Simulation summary

ordered Ta1.5Nb0.5O5 in Pm; SevenNet-l3i5 (machine-learned potential); mean atomic volume: 14 Å3/atom
Hf4CN3 in Cmmm; PET-MAD-S 1.6 (machine-learned potential); mean atomic volume: 12 Å3/atom
Sn3Co2Fe in Cmmm, uniaxial strain ∥ [100]: +0.5%; PBEsol; mean atomic volume: 17 Å3/atom
BiAlCa2O6 in Fm-3m; PBEsol; mean atomic volume: 12 Å3/atom
Pd2B in I4/mcm; r2SCAN; mean atomic volume: 12 Å3/atom [experiment: Pd2B (Pnnm): volume = 12.47 Å³/atom (diffraction)]
Ni4Mn4Co4Cu3Fe in I4mm; PBE; mean atomic volume: 12 Å3/atom
Ta2CuAgO6 in R32, uniaxial strain ∥ [0001]: +1%; PBEsol; mean atomic volume: 11 Å3/atom
Al3GaInAs5 in Imm2; PET-MAD-S 1.6 (machine-learned potential); mean atomic volume: 24 Å3/atom
ordered Sn0.0625Ge0.3125Si0.625 in P1, uniaxial strain ∥ [010]: -3.6%; PBEsol; mean atomic volume: 21 Å3/atom
CoFe12Eu in Fm-3c; PBE+U; mean atomic volume: 14 Å3/atom
RhCo7 in Fmmm; vdW-DF-cx; mean atomic volume: 11 Å3/atom
cubic CsO4Cl in F-43m, uniaxial strain ∥ [110]: +0.5%; LDA; mean atomic volume: 18 Å3/atom [experiment: unstrained CsO4Cl (F-43m): volume = 21.01 Å³/atom (diffraction)]